{"formula": "ReMgSrBaO₆", "sg": "F4̄3m", "case": "uniaxial strain ∥ [001]: +0.75%", "xc": "PET-OMat-S (machine-learned potential)", "atomic volume [Å³/atom]": 13.2}
{"formula": "ordered FeS₀.₅Se₀.₅", "sg": "P4mm", "xc": "GGA-PBE", "remark": "doubtful: it includes the strain energy of another functional's geometry", "E_f [eV per atom]": -0.37}
{"formula": "Ga4Al2P5Sb", "sg": "Cm", "case": "+1.6% biaxial strain in the (010) plane", "xc": "MACE-MPA-0 (machine-learned potential)", "strain energy [meV/atom]": 5.266, "mean in-plane stress (negative in compression) [GPa]": 2.349}
{"formula": "ordered Al₀.₈Ga₀.₂N", "sg": "R3m", "xc": "GGA-PBEsol", "unit-cell edge length a [Å]": 3.113, "unit-cell edge length c [Å]": 38.12, "theoretical density [g/cm3]": 3.858, "nearest-neighbor distance averaged over all atoms [Å]": 1.898}
{"formula": "β-Sn3N4", "sg": "P63/m", "xc": "GGA-PBEsol", "bulk modulus B_0 [GPa]": 114, "measured": "Sn3N4 (Fd-3m): bulk modulus 158 GPa (powder, high-pressure X-ray diffraction in argon)"}
{"formula": "barium calcium zirconium oxide BaCaZr₂O₆", "sg": "Fm3̄m", "xc": "r²SCAN", "theoretical density [g/cm3]": 5.255, "nearest-neighbor distance averaged over all atoms [Å]": 2.253, "unit-cell edge length a [Å]": 8.321, "average of the 6 shortest interatomic distances from the Zr site [Å]": 2.080}
{"formula": "HfTi3O8", "sg": "P-4m2", "case": "+4.5% shear strain between [110] and [001]", "xc": "MACE-MPA-0 (machine-learned potential)", "remark": "doubtful: the cells may differ in a second way, such as a distortion that only some of them made, so their differences needn't come from the stated change", "strain energy [meV/atom]": 3.263}
{"formula": "cadmium mercury zinc sulfide CdHgZn₂S₄", "sg": "P3m1", "case": "biaxial ε_∥ = +3%, (0001) plane", "xc": "PBEsol+D3(BJ)", "orientationally averaged effective hole mass (harmonic average) [m0]": 0.418, "strain energy [meV/atom]": 12.59, "mean in-plane stress (negative in compression) [GPa]": 2.965}